Calculated properties

| Crystal | Symmetry | System | Theory | Remark | Result | experimental value |
|---|---|---|---|---|---|---|
| B2 CoFe | - | neutral iron vacancy defect (Vac_Fe), 32-atom cell | DFT (PBE) | - | avg. 1NN radial relaxation around the defect (+ outward, − inward) -0.014 Å; displacement d_max of the most displaced host atom 0.025 Å | - |
| rhombohedral ordered InSe0.5S0.5 | R3m | - | PET-OMAD-S+D3(BJ) (machine-learned potential) | - | atomic volume 25.9 Å³/atom | - |
| rhombohedral ordered Sc0.5Al0.5N | R-3m | tin dopant on an aluminum site (Sn_Al), 1 in 7 | PET-OMAD-S (machine-learned potential) | - | energy of substitution 3.80 eV | - |
| hexagonal magnesium titanium boride (MgTiB4) | P6/mmm | - | DFT-LDA | - | atomic volume 8.8 Å³/atom | - |
| cotunnite-type BaF2 | - | (010) surface, 6.2 Å film | DFT (PBEsol) | doubtful: it includes the strain energy of another functional's geometry | surface energy per unit area 0.62 J m-2 | BaF2 (fluorite, Fm-3m): surface energy 0.28 J/m² (controlled cleavage) |
| orthorhombic VCoCu intermetallic | Imm2 | (010) surface, 3.5 Å film | DFT (PBE) | - | electron work function 4.04 eV | - |
| VSSe | P63mc | sheet, 2 layers | DFT-LDA | - | density of states N(E) averaged over approximately EF ± 0.2 eV 0.772 states/eV per atom; spin polarization P close to the Fermi level -10.04 %; largest local magnetic moment (spin contribution) 0.598 Bohr magnetons | - |
| hexagonal TiSiC2 | P63mc | (10-10) surface, 5.5 Å film | DFT (PBE) | - | E_vac − E_CBM 2.92 eV | - |
| orthorhombic SrAg2 intermetallic | Imma | (110) surface, 6.2 Å film | AM05 | doubtful: it includes the strain energy of another functional's geometry | surface energy per unit area 0.91 J m-2 | - |
| CsCl-type BeNi | - | - | r2SCAN+rVV10 | - | enthalpy of formation -0.46 eV/atom | - |
| monoclinic BiSbSeTe2 | Cm | (010) surface, 6.4 Å film | LAK | - | E_vac − E_VBM 4.63 eV | - |
| trigonal Mg3SSe2 | P3m1 | - | MACE-MPA-0+D3(BJ) (machine-learned potential) | - | enthalpy of formation -1.32 eV/atom | - |
| Zn5S2Se2Te | Imm2 | (010) surface, 8.0 Å film | DFT (PBEsol) | - | mean NN distance 2.358 Å; slab thickness d between the centres of the outermost atoms 6.867 Å; minimum interatomic distance 2.259 Å | - |
| NaAgSn | P63/mmc | - | DFT (PBE) | - | lattice parameter along the a axis 4.981 Å; c lattice constant 6.437 Å | - |
| LiAlSi | P4/nmm | (001) surface, 13.2 Å film | RPBE+D3 | - | calculated electronic band gap 0.00 eV | - |
| triclinic B3C6P2N | P1 | - | DFT (PBEsol) | - | static dielectric constant 8.2 | - |
| α-MgCl2 | - | selenium dopant on a chlorine site (Se_Cl), under +2% of biaxial strain in the (0001) plane, 12.5% Se | DFT (PBE) | - | calculated largest eigenvalue gap in the neighborhood of the Fermi level 3.615 eV; calculated energy of the lowest unoccupied state relative to the highest occupied state 0.000 eV | undoped MgCl2 (R-3m): band gap 9.2 eV |
| AlSb | F-43m | - | hybrid DFT (HSE06) | - | calculated minimum direct band gap 2.097 eV | smallest direct gap 2.22 eV |
| rock-salt CsCl | Fm-3m | (001) surface, 13.8 Å film | DFT (PBE) | doubtful: it includes the strain energy of another functional's geometry | surface energy per unit area 0.08 J m-2 | - |
| TiHfCN | P4/mmm | - | DFT (PBE) | - | elastic stiffness coefficient c13 105.8 GPa; elastic stiffness coefficient c33 520.8 GPa; elastic stiffness coefficient c44 168.1 GPa | - |
| orthorhombic NbPt2Al3 intermetallic | Pmc21 | (110) surface, 3.7 Å film | DFT (PBE) | - | calculated electronic band gap 0.00 eV | - |
| rhombohedral In2CuIrSn2 intermetallic | R-3m | (11-20) surface, 4.5 Å film | DFT-LDA | doubtful | density of states N(E) averaged over approximately EF ± 0.2 eV 0.392 states/eV per atom | - |
| orthorhombic SnSi2Ge3 | Pmn21 | aluminum dopant on a silicon site (Al_Si) (site 1 of 2), 1 in 8 | rev-vdW-DF2 | - | energy of substitution -0.07 eV | - |
| rhombohedral ZnGeN2 | R3m | - | DFT (PBEsol) | - | arithmetic mean of the Voigt and Reuss shear moduli 77.26 GPa; VRH Young's modulus 200.7 GPa; elastic stiffness coefficient c11 289.0 GPa; elastic stiffness coefficient c12 124.9 GPa; elastic stiffness coefficient c13 86.67 GPa; elastic stiffness coefficient c33 319.5 GPa | - |